Simulation summary

trigonal HgCdSSe (P3m1) by DFT-r2SCAN -> average volume per atom 27 Å^3/atom
ZrPtGe (F-43m), -3% biaxial strain in the (001) plane by r2SCAN-L -> average volume per atom 19 Å^3/atom; vs observed: unstrained ZrPtGe (Pnma): volume 16.91 Å³/atom (295 K, diffraction)